When the (130) face of CaPb2S3 (space group Immm, orthorhombic) is calculated with r2SCAN+rVV10, the surface energy is 0.46 J/m².

When Ba7LaMnNb15O48 (space group P1, triclinic) is calculated with DFT-r2SCAN, the volume is 13.8 Å³ per atom.

When Li6Ba8Mg2NF23 (space group Pmmn) is calculated with DFT-r2SCAN, the energy of formation is -3.65 eV per atom.

When F2KNa (space group P63/mmc, hexagonal) is calculated with DD-r2SCANH, the excess of the least direct gap over the band gap by DD-r2SCANH is 0.00 eV.

We ran r2SCAN+rVV10 on CdGeLi2Se4 (space group I-42m, tetragonal) and found that its net moment is 0.00 μB per atom.

When the (110) face of cubic CTa (slab: large) is calculated with DFT-r2SCAN, the adsorption energy of F by r2SCAN is -2.19 eV.

When InS2Tl (space group I-42d, tetragonal) is calculated with evGW0 from r2SCAN, the least direct gap by evGW0 is 3.63 eV. Experiment gives InS2Tl (monoclinic layered, C2/c) a smallest direct gap of 2.28 eV (300 K, optical measurements).

When Ga3O5Rb (space group Pmma, orthorhombic) is calculated with DFT-r2SCAN, the energy of formation is -2.03 eV per atom.